Calculated properties

ZnGaAsS in R3m by HSE06+D3 → calculated energy gap 2.04 eV
NaGaP in C2/m by DD-RSH-CAM with spin-orbit coupling → calculated energy gap 1.30 eV
Li$_{2}$Pd$_{2}$Al in R$\bar{3}$m by r2SCAN+rVV10 → calculated energy gap 0.00 eV
Rb$_{4}$HfSe$_{4}$ in P4$_{2}$/nmc by G0W0 with spin-orbit coupling → calculated energy gap 4.46 eV
Ti$_{3}$Se$_{4}$ in C2/m by r2SCAN meta-GGA → calculated energy gap 0.00 eV; vs expt.: band gap 0 eV (metallic, no gap)
BiMg$_{24}$Al$_{15}$N$_{32}$ in P1, no spin by r2SCANh → calculated energy gap 2.89 eV
Hg$_{4}$Se$_{3}$S in Pmn2$_{1}$ by r2SCAN+rVV10 → calculated energy gap 0.00 eV
Cu$_{2}$ZnGeSe$_{2}$S$_{2}$ in C2 by HSE06 hybrid DFT → calculated energy gap 1.22 eV; vs expt.: Cu2ZnGeSe2S2 (alloy, I-4): band gap 1.69 eV (film, external quantum efficiency edge)